Calculated properties

| Formula | Space group | System | Theory | Result | experiment |
|---|---|---|---|---|---|
| tarapacaite (K2CrO4) | - | - | r2SCANh | computed band gap Eg 4.3 eV | - |
| CaFe4Sb12 | Im-3 | - | r2SCAN0 | E_form 0.0 eV/atom | - |
| CuCd(SeO3)2 | P21/c, monoclinic | at the r2SCAN geometry | LAK | computed band gap Eg 2.1 eV | - |
| NaCl-type BaTe | - | lattice parameters and atomic positions from r2SCAN+rVV10 | DD-r2SCANH with spin-orbit coupling | computed band gap Eg 2.6 eV | - |
| BeBr2 | Ibam | - | r2SCANh | E_form -1.2 eV/atom | formation enthalpy -84.5 kcal/mol (298 K) |
| ScMn2 Laves phase | - | - | MS2 | volume 15 A^3/atom | - |
| Bi2O2Se | I4/mmm | - | revPBE+D3 | electronic dielectric constant 12.5 | electronic permittivity 13.3 (single crystal, in the basal plane, infrared reflectivity fit) |
| KFeO2 | Pbca, orthorhombic | - | rVV10 | E_form -1.7 eV/atom | formation enthalpy -691 kJ/mol (298 K, thermochemical tables) |